Calculated properties

Calculations on BaW₂O₆(TeO₃) in Pnma, No. 62 with r2SCAN meta-GGA yield a bulk modulus of 73 GPa.

Calculations on Bi₃Nb₁₂BO₃₆ in Cm, No. 8 with r2SCANh yield a cell volume per atom of 13 Å³/atom.

Calculations on ZnSc8In4O18 in P3 (no spin) with r2SCAN meta-GGA yield a cell volume per atom of 12 Å³/atom.

With r2SCAN meta-GGA, we obtain for Ca₇PdSn₁₆O₃₂ in Cm, No. 8 (remark: the magnetic order is undecided) a largest atomic magnetic moment of 1.20 μB, a saturation magnetic polarisation Js of 0.03 T and an energetic preference for ferromagnetism over the lowest-lying alternative ordering of 0.0 meV per magnetic atom.

With r2SCAN+rVV10, we obtain for TiTa₄Nb₄ in I4/mmm, No. 139 a bulk modulus of 180 GPa.

Calculations on NdVGe₃ in P6₃/mmc, No. 194 with GGA-PBEsol (remark: 4f moments left out) yield a net magnetization of 0.0 μB per atom.

Calculations on GeO₂ in P-31m, No. 162 with HSE06 hybrid DFT yield a calculated smallest direct gap of 3.13 eV and a bandgap calculated with spin–orbit coupling (SOC) of 3.13 eV. As measured, GeO2 (rutile, P42/mnm) has a band gap of 4.68 eV (10 K, optical absorption) and a band gap of 4.68 eV.

Calculations on Gd2Sn2O7 in Fd-3m with HSE06 hybrid DFT yield a cell volume per atom of 13 Å³/atom.

With r2SCAN meta-GGA, we obtain for Rh3Ga in I4/mmm a bulk modulus of 241 GPa.

With the Bethe-Salpeter equation (on r2SCAN's bands), we obtain for Ba₂AgScO₄ in P4/mmm, No. 123 (gap: HSE06) a BSE binding energy of the lowest singlet exciton of 0.592 eV, an energy offset ΔE of the lowest optically bright exciton from the lowest singlet state of 75 meV, an offset above S1 of the lowest singlet exciton that is not optically dark of 75 meV, a total oscillator strength of the lowest bright exciton of 0.30 per nm³, a first bright exciton's oscillator strength in its most strongly absorbed polarisation of 0.9 per nm³ and an exciton singlet–triplet splitting of 145.6 meV.

With r2SCAN+rVV10, we obtain for a neutral Sb vacancy in LaSb3Te6 in P21/m (Sb-rich) a formation enthalpy of 1.1 eV.

Calculations on the (10-3) surface plane of Pt₅S₄ in P2₁/c, No. 14 with r2SCAN+rVV10 yield a work function of 5.4 eV.

Calculations on CuSe₆Cl₂ in P-1, No. 2 with r2SCAN meta-GGA yield a ρ of 4.18 g/cm³, an E_compound − E_competing phases of 30 meV atom⁻¹ and a cohesion energy of 2.63 eV per atom.

Calculations on CaRh₂Si in Pnma, No. 62 with r2SCAN meta-GGA yield a cell volume per atom of 17 Å³/atom.

With r2SCAN meta-GGA, we obtain for Fe₁₀AlB₃ in Fm-3m, No. 225 a ΔE for the lowest-energy site swap of two unlike atoms of 0.56 eV.

Calculations on BaCaMg₂P₂F₂ in P4/nmm, No. 129 with r2SCAN+U ΔSCF, scaled to measurement yield an estimated energy of the first Ce³⁺ 4f–5d absorption band of 2.66 eV.